1. CoMn3 (P4/nmm): PET-OMat-S (machine-learned potential) formation enthalpy 0.0 eV/atom
2. Ge2Bi2Se5, 2D sheet: HSE12s electron affinity 4.9 eV
3. Rb2GeBr2I2 (I4/mmm), +1% (001) biaxial strain: DFT (PBEsol) hole eff. mass (directional harmonic avg.) 0.172 m_e, total energy per atom referenced to zero strain 1.010 meV/atom, average in-plane normal stress (+ tensile, − compressive) 0.436 GPa
4. TaPtSi (F-43m): DFT (PBEsol) theoretical band gap 0.0 eV
5. Pt7Pb (Fm-3m), -2% (110) biaxial strain: DFT (PBEsol) total energy per atom referenced to zero strain 7.510 meV/atom, average in-plane normal stress (+ tensile, − compressive) -3.584 GPa
6. PbSi7C3Ge5 (R3m), under 8 GPa pressure: DFT (PBEsol) electronic density of states near the Fermi level (within about 0.4 eV) 0.145 states/eV per atom
7. Hg3TeSe2 (Cmc21): DFT (LDA) (remark: doubtful: it includes the strain energy of another functional's geometry) formation enthalpy -0.1 eV/atom
8. Föppl-structure lithium peroxide, ε = +1.5% along [1-100], all other strain components zero: GLLB-SC (remark: doubtful) hole eff. mass (directional harmonic avg.) 3.155 m_e
9. C2H8CdI2N4O2 (P21/c): r2SCAN+D3(BJ) average electron effective mass 0.73 m_e
10. TiMo2TaS8 (P-6m2), ε = +1.6% along [1-100], all other strain components zero: TASK theoretical band gap 0.0 eV
11. In5AlP5Bi (P3m1): PBEsol+D3(BJ) (remark: doubtful: it includes the strain energy of another functional's geometry) formation enthalpy -0.1 eV/atom
12. Ce3Pt4Ge2Si2 (Immm), under 3 GPa pressure: PET-OMat-S (machine-learned potential) mean atomic volume 19 A^3/atom
13. MnC2N2S2 (C2/m), spins up-up-down: B3PW91 theoretical band gap 3.7 eV; vs measured: MnC2N2S2 (C2/m): band gap 4.2 eV (powder, diffuse reflectance)
14. Fe6BN2 (P-31m), under 15 GPa pressure: MACE-MPA-0 (machine-learned potential) mean atomic volume 9 A^3/atom
15. Hf2TiO5 (Cmc21), under 4 GPa pressure: DFT (r2SCAN) mean atomic volume 13 A^3/atom
16. Na2InAlSe4 (I-4): PET-OMAD-S+D3(BJ) (machine-learned potential) (remark: doubtful: it relaxed to a cell whose proportions differ from the given one's by over 8%; without LO-TO splitting) highest Γ-point phonon frequency 379 cm-1
17. SbSe2 (C2/m), +2% (001) biaxial strain: rev-vdW-DF2 mean atomic volume 29 A^3/atom
18. CoNi4Fe3 (I4/mmm): v2-sregTM (remark: doubtful) net magnetic moment μ 1.5 μB/atom
19. TaMnCoAl (F-43m), +1.6% (110) biaxial strain: DFT (r2SCAN) mean atomic volume 13 A^3/atom
20. Mg2Zr2PdPtIn2 (P-4m2): SevenNet-l3i5 (machine-learned potential) minimum optical phonon frequency ω_min at the Γ point (imaginary modes negative) -43.08 cm-1
21. Sr3MoO6 (P21/c), +1% (100) biaxial strain: DFT (r2SCAN) lattice parameter along the a axis 5.804 Å, b 6.139 Å, cell parameter along the c axis 10.28 Å, theoretical density 5.064 g/cc, mean distance to the closest neighbouring atom 2.094 Å, smallest first-neighbour distance of oxygen 1.928 Å
22. AlSiO3 (P-31m), -1% [1-100] uniaxial strain: DFT (PBEsol) hole eff. mass (directional harmonic avg.) 0.815 m_e, total energy per atom referenced to zero strain 1.061 meV/atom, uniaxial normal stress (compression negative) -3.161 GPa
23. Pd2Ni2Al (I4/mmm): PET-OMat-S (machine-learned potential) compression modulus 167 GPa
24. Cu2ZnGeTe4 (I-4), +1% uniaxial strain along [001]: vdW-DF mean atomic volume 31 A^3/atom